According to PBEsol, tetragonal NbPt2Ag [P4/mmm, #123] has a theoretical band gap of 0.00 eV.
At the GW (G0W0@r²SCAN) level, tetragonal NaCuC2 [P4/mmm, #123] shows a theoretical band gap of 2.04 eV.
At the r2SCAN level, HfS2 [R-3m] (at 1 GPa) shows a theoretical band gap of 1.23 eV. Measurements on HfS2 (P-3m1) at ambient pressure find a band gap of 1.7 eV.
According to PBEsol, monoclinic CuPb2As3 [Cc, #9] has a theoretical band gap of 0.00 eV.
At the HSE06 level, 6H-SiC [P63mc, #186] (under biaxial strain of +1% in the (11-20) plane) shows a theoretical band gap of 2.81 eV. In experiments on unstrained SiC (6H, P63mc), the band gap is 3.03 eV (300 K).
At the PBEsol+D3 level, tetragonal SrCuAgTe2 [I-4m2, #119] shows a theoretical band gap of 0.34 eV.
According to DD-RSH-CAM, rhombohedral ZrTeHBr [R3m, #160] has a theoretical band gap of 2.18 eV.
At the r²SCANh level, tetragonal In4PAs2Sb [I-4, #82] shows a theoretical band gap of 0.57 eV.
At the WC level, antiperovskite Lu3AlC shows a theoretical band gap of 0.00 eV.
According to HSE06, monoclinic InAl2SbAs2 [Cm, #8] has a theoretical band gap of 1.52 eV.
At the rSCAN level, GaAlB2P4 [Amm2] (on the lattice of GaAlB2As4) shows a theoretical band gap of 1.23 eV.
At the LDA level, body-centered tetragonal In (uniaxially strained by +2% along [001]) shows a theoretical band gap of 0.00 eV. When unstrained In (I4/mmm) is measured, the band gap is 0 eV (a metal, no gap).
At the HSE06 level, Cd3N2 [P-3m1] shows a theoretical band gap of 0.00 eV.
According to r²SCAN-L, monoclinic Zr3N4 [C2/m, #12] has a theoretical band gap of 1.00 eV. When Zr3N4 (phase not stated) is measured, the band gap is 2.2 eV (approximate value).
According to HISS, SnCdSeTe [P4mm] has a theoretical band gap of 0.00 eV.
At the r2SCAN level, zinc-blende AlP [F-43m, #216] (under biaxial strain of -0.8% in the (111) plane) shows a theoretical band gap of 1.86 eV. As measured, unstrained AlP (F-43m) has a band gap of 2.5 eV.
According to HSE06, hexagonal LaPtCu4 [P-6m2, #187] (using the SrPtCu4 cell parameters) has a theoretical band gap of 0.00 eV.
At the HSE06 level, monoclinic PdAuZn [Cm, #8] (-2.25% equibiaxial strain in (001), other strain components zero) shows a theoretical band gap of 0.00 eV.
At the optB86b-vdW level, Pt6MgAl [Fm-3m] shows a theoretical band gap of 0.00 eV.
According to HSE06, orthorhombic Ga2Al3Sb3As2 [Imm2, #44] has a theoretical band gap of 1.35 eV.
According to MN12-SX, tetragonal Si4C3Ge [I-42m, #121] (uniaxially strained by +0.5% along [110]) has a theoretical band gap of 0.92 eV.
At the r²SCAN+D3(BJ)-ATM level, rhombohedral CBiO3 [R-3m, #166] shows a theoretical band gap of 2.10 eV.
At the TASK level, wurtzite-derived ZnSiN2 (under biaxial strain of +0.5% in the (001) plane) shows a theoretical band gap of 4.60 eV.
According to LDA, AlHBr [Immm] (on the lattice of TlHBr) has a theoretical band gap of 1.64 eV.
According to HSE06, rhombohedral Mg3Cu3In [R-3m, #166] has a theoretical band gap of 0.00 eV.
At the MGGAC level, VSe2 [R3m] (at 3 GPa) (remark: doubtful: so small a gap may close between the k-points) shows a theoretical band gap of 0.08 eV.
At the rMS-RPBEl level, orthorhombic Sc2Co2MnFeGe4 [C222, #21] (remark: not the ground state) shows a theoretical band gap of 0.00 eV.
At the r²SCAN0+SOC level, rhombohedral ordered SnS0.25Te0.75 [R-3m, #166] (remark: doubtful: the cells may be in different spin or electronic states, so their differences needn't come from the stated change) shows a theoretical band gap of 0.21 eV.
At the HISS level, monoclinic MoP2 [C2/m, #12] (under biaxial strain of -1.5% in the (001) plane) shows a theoretical band gap of 0.00 eV. Experiment gives unstrained MoP2 (orthorhombic Cmc21) a band gap of 0 eV (metallic, no gap).
According to rev-vdW-DF2, BaSrPdSi [R3m] has a theoretical band gap of 0.00 eV.
According to HSE06, ZnInAl3 [Cm] has a theoretical band gap of 0.00 eV.
At the r²SCAN+D3(BJ) level, trigonal Sn3Se4Te2 [P3m1, #156] (at p = 3 GPa) shows a theoretical band gap of 0.00 eV.